First-principles data

According to PBEsol, ordered Al1.75Ga0.25NP [Pm] (6 GPa) has a volume of 14 Å³/atom.
According to PET-OMAD-S (machine-learned potential), PbAu2 [Fd-3m] has a volume of 21 Å³/atom. In experiments on it, the volume is 20.75 Å³/atom (diffraction).
According to GFN1-xTB (tight binding), Sn3Si4Ge7 [R3m] has a volume of 25 Å³/atom.
At the GFN1-xTB (tight binding) level, NiCo3Si8 [Pm-3m] (-1% [110] uniaxial strain) shows a volume of 14 Å³/atom.